Computed values

## alpha-ZrSi (space group Pnma), (100) surface plane, 13.9 Å thick layer
PET-OMAD-S (machine-learned potential) results
γ$_{surf}$: 2.37 J/m^2

## TiSn2SiO8 (space group P3m1)
MS2 results
remark: doubtful: it includes the strain energy of another functional's geometry
TiSi$_3$O$_8$–TiSn$_3$O$_8$ mixing energy (P3m1 endmembers as reference): 13.42 meV atom⁻¹

## HfSeTe (space group P3m1), two-dimensional (2D) nanosheet, 3-layer slab
PBE+D3(BJ) results
remark: doubtful
E$_{vac}$ − E$_F$: 4.86 eV

## Nb$_2$Ta$_4$N$_3$ (space group C2/m)
GGA-PBEsol results
near-Fermi-level density of states (DOS, window half-width ≈ 0.4 eV): 0.390 states/eV per atom

## AlN (space group I4/mmm), neutral Al vacancy, under -2% of biaxial strain in the (001) plane, 32-atom cell, N-rich
GGA-PBE results
defect formation energy: 5.07 eV

## FeNaAs (space group P4/nmm), (100) surface plane, 9.7 Å thick layer
WC results
remark: doubtful
near-Fermi-level density of states (DOS, window half-width ≈ 0.2 eV): 1.003 states/eV per atom

## α-ReCsO$_4$ (space group I4$_1$/amd)
HSE06@PBE results
calculated bandgap energy: 5.94 eV

## ordered In$_{0.4}$Ga$_{0.2}$Al$_{0.4}$As (space group Cm)
LDA results
calculated minimum direct band gap: 0.546 eV

## TiH (space group Fm-3m), W substituting for Ti, 1 in 16
rSCAN results
near-Fermi-level density of states (DOS, window half-width ≈ 0.4 eV): 0.720 states/eV per atom

## orthorhombic GeSe, two-dimensional (2D) nanosheet, 3-layer slab
rev-vdW-DF2 results
calculated bandgap energy: 0.90 eV
experiment: GeSe (Pnma): band gap = 1.26 eV (nanostructure, 4 layers, diffuse reflectance)

## Al$_2$GaSb$_3$ (space group P3m1), (11$\bar{2}$0) surface plane, 8.8 Å thick layer
PET-OMAD-S (machine-learned potential) results
γ$_{surf}$: 0.57 J/m^2

## AlTiY$_2$N$_4$ (space group P$\bar{4}$2m)
GGA-PBEsol results
ΔE$_f$: -1.38 eV/atom

## GaIn$_2$As$_3$ (space group Cm)
r²SCAN results
V/N: 26.5 Å³/atom

## orthorhombic Cu$_2$GeSe$_3$, (100) surface plane, 6.1 Å thick layer
PET-OMat-S (machine-learned potential) results
γ$_{surf}$: 0.30 J/m^2

## Sn$_3$Au (space group P4/mmm), (110) surface plane, 8.4 Å thick layer
GGA-PBEsol results
⟨d$_{NN}$⟩: 2.806 angstrom
slab thickness between the outermost nuclei: 6.421 angstrom
minimum distance between any two atoms: 2.715 angstrom

## Ti$_2$ZrPb$_3$O$_9$ (space group Pmm2), point defect Zr$_{Pb}^{0}$ (site 1 of 2), 30-atom supercell
r²SCAN results
total spin magnetic moment of the cell: 0.001 Bohr magnetons
maximum spin magnetic moment on a single atom: 0.420 Bohr magnetons